PBE+D3 gives orthorhombic Au2O3 [Fdd2] a calculated band gap of 0.9 eV.
DFT (r2SCAN) predicts that monoclinic Si3Ge [C2] has a calculated band gap of 1.3 eV.
HSE06@PBE predicts that CsCl-type CsBr has a calculated band gap of 5.7 eV. As measured, it has a band gap of 7.3 eV (CsCl type, mostly low-temperature values).
PBE0@PBE predicts that a (010)-oriented orthorhombic MgZn2O3 surface [Imm2] (t_film = 19.4 Å) has a calculated band gap of 4.0 eV. When MgZn2O3 (alloy, P63mc) is measured, the band gap is 3.99 eV (film, optical transmission).
HSEsol predicts that cubic perovskite BaTiO3 has a calculated band gap of 3.2 eV. Measurements on BaTiO3 (Pm-3m) find a band gap of 3.41 eV (thermal gap from high-temperature equilibrium conductivity (above 600 C), conductivity minimum vs PO2).
DFT (PBE) gives ZnO [F-43m] a calculated band gap of 0.7 eV. Experimentally, ZnO (F-43m) has a band gap of 3.27 eV (zinc blende).
DFT (r2SCAN) predicts that an ultrathin sheet of hexagonal BiVC2 [P63mc] (N = 3 layers) has a calculated band gap of 0.0 eV.
LAK gives monoclinic HfTiO4 [P21/m] a calculated band gap of 3.8 eV. In experiments on HfTiO4 (orthorhombic, Pbcn), the optical gap is 3.42 eV (nanostructure, nanocrystalline sputtered film, allowed indirect transition, optical transmission).
DFT (LDA) gives the (11-20) surface of GaAl3P3As [R3m] (7.8 Å film) a calculated band gap of 1.2 eV.
HSEsol predicts that a (100)-oriented tetragonal Pb4SnS4Se surface [I4mm] (t_film = 8.5 Å) has a calculated band gap of 1.7 eV.
HSE06@PBE predicts that monoclinic Cd4HfSnO8 [P2/m] has a calculated band gap of 2.2 eV.
AM05 predicts that In2GaSb3 [P3m1] has a calculated band gap of 0.0 eV.